Computed values

| compound | space group | system | theory | remark | result | expt. |
|---|---|---|---|---|---|---|
| trigonal RuRhCo8 | P3m1, #156 | +2% axial strain along [11-20] at fixed cross-section | MACE-MPA-0 (machine-learned potential) | - | strain energy 5.017 meV atom⁻¹; tension-positive uniaxial stress 6.667 GPa | - |
| Zr2CS MAX phase | P63/mmc | - | LDA | - | density of states within about 0.2 eV of the Fermi energy 0.194 states/eV per atom | - |
| MgCdSe2 | P4mm | - | rev-vdW-DF2 | - | density 4.223 g/cc; mean distance to the closest neighbouring atom 2.664 Å; cell length a 5.239 Å; c-axis lattice parameter 4.222 Å; average distance from the Mg site to its 4 nearest neighbors 2.647 Å | - |
| HfO2 | P42/nmc | - | PBEsol | - | volume per atom 11 Å3/atom | HfO2 (P21/c): volume = 11.53 Å³/atom (diffraction) |
| tetragonal PbTiO2Te | P4/mmm, #123 | - | r2SCAN | - | heat of formation -1.4 eV atom⁻¹ | - |
| cubic Ca3VO4 | Pm-3m, #221 | - | PBEsol | doubtful | hole effective mass (harmonic mean over directions) 3.333 m_e | - |
| cubic VMn2Sn | Fm-3m, #225 | - | PBE | - | computed VBM–CBM gap 0.0 eV | - |
| tetragonal MnHg2S3 | I-4m2, #119 | - | r2SCAN+rVV10 | - | largest local spin magnetic moment μ_spin 4.026 Bohr magnetons | - |
| Mg6As3Bi | R-3m | - | PET-OMat-S (machine-learned potential) | - | arithmetic mean of the Voigt and Reuss shear moduli 18.20 GPa; Young's modulus E in the Hill approximation 47.75 GPa; C11 77.25 GPa; C12 29.02 GPa; C13 33.88 GPa; C33 44.75 GPa | - |
| geikielite (MgTiO3) | R-3 | - | PBEsol | - | density 3.912 g/cc; mean distance to the closest neighbouring atom 1.899 Å; cell length a 5.050 Å; c-axis lattice parameter 13.86 Å; average distance from the Ti site to its 6 nearest neighbors 1.978 Å | density = 4 g/cm³ (hexagonal, approximate), a = 5.057, c = 13.903 Å (diffraction) |
| monoclinic GeSi2N4 | P2_1/m, #11 | biaxial ε∥ = -2.4%, (001) plane | PBEsol | - | cell length a 7.579 Å; lattice constant b 2.904 Å; c-axis lattice parameter 7.874 Å; density 4.036 g/cc; mean distance to the closest neighbouring atom 1.741 Å; shortest Si nearest-neighbour distance 1.725 Å | - |
| monoclinic lead(II) selenate | C2/c, #15 | - | PBEsol | doubtful | CBM effective mass 1.10 m_e | - |
| orthorhombic LuGaPb | Imma, #74 | - | MACE-MPA-0 (machine-learned potential) | without LO-TO splitting | top zone-centre optical mode 202 1/cm | - |
| tetragonal vanadium(IV) oxide | P4_2/mnm, #136 | lattice fixed to that of SnO2 | PBEsol | - | density of states within about 0.2 eV of the Fermi energy 1.064 states/eV per atom; spin polarization ratio near the Fermi energy 100 %; largest local spin magnetic moment μ_spin 0.992 Bohr magnetons | - |
| trigonal NaCsNbSe2 | P3m1, #156 | - | PET-OMat-S (machine-learned potential) | - | arithmetic mean of the Voigt and Reuss shear moduli 8.67 GPa; Young's modulus E in the Hill approximation 23.19 GPa; C11 42.28 GPa; C12 18.36 GPa; C13 12.47 GPa; C33 43.67 GPa | - |
| alpha-CsCl | Pm-3m | +1.5% biaxial strain in the (110) plane, other dimensions held | GW (G0W0@PBE) | - | computed minimum direct band gap 7.362 eV | unstrained CsCl (Pm-3m): band gap = 8.3 eV |
| Mo2V2S7Te | P3m1 | - | PBE+D3(BJ) | - | heat of formation -0.9 eV atom⁻¹ | - |
| Mn2Fe2PtNi5 | P4mm | +1% uniaxial strain along [001], other dimensions held | PBEsol | - | total magnetic moment per atom 1.6 μB per atom | - |
| tetragonal CoSbO4 | I-4m2, #119 | biaxial ε∥ = -0.8%, (100) plane | PBE | - | density of states within about 0.2 eV of the Fermi energy 0.360 states/eV per atom; spin polarization ratio near the Fermi energy -52.03 %; strain energy 1.810 meV atom⁻¹; direction-averaged in-plane stress σip (positive for tension) -2.719 GPa | - |
| hexagonal InGaS2 | P-6m2, #187 | biaxially strained by +2.25% in the (0001) plane, cell otherwise fixed | r2SCAN+D3(BJ) | - | computed VBM–CBM gap 1.1 eV | - |
| trigonal titanium disulphide | P-3m1, #164 | biaxial ε∥ = +1.5%, (0001) plane | PBEsol | doubtful | density of states within about 0.2 eV of the Fermi energy 0.172 states/eV per atom | - |
| HfZrGe2O8 | C222 | - | SevenNet-l3i5 (machine-learned potential) | - | lowest zone-center optical phonon frequency (negative if imaginary) 75.55 1/cm | - |
| trigonal W2MoNbSe8 | P3m1, #156 | at 4 GPa | LDA | - | density of states within about 0.4 eV of the Fermi energy 0.211 states/eV per atom | - |
| monoclinic WMoS4 | Pm, #6 | - | PBE+D3(BJ) | - | density 6.426 g/cc; mean distance to the closest neighbouring atom 2.409 Å; cell length a 5.686 Å; lattice constant b 3.184 Å; c-axis lattice parameter 11.65 Å; conventional unit cell angle β 90.05 degrees | - |